Calculated properties

[PBE+D3] half-Heusler CdLiP: cell volume per atom = 18.1 Å3/atom
[MS2] Zn4Si2O7(OH)2·H2O (Imm2, orthorhombic): cell volume per atom = 11.5 Å3/atom [expt.: volume 11.46 Å³/atom (70 K, diffraction)]
[r²SCAN] PdCrO2 (R-3m): cell volume per atom = 11.2 Å3/atom
[BEEF-vdW] FePS3 (C2/m): cell volume per atom = 21.1 Å3/atom [expt.: volume 19.57 Å³/atom (diffraction)]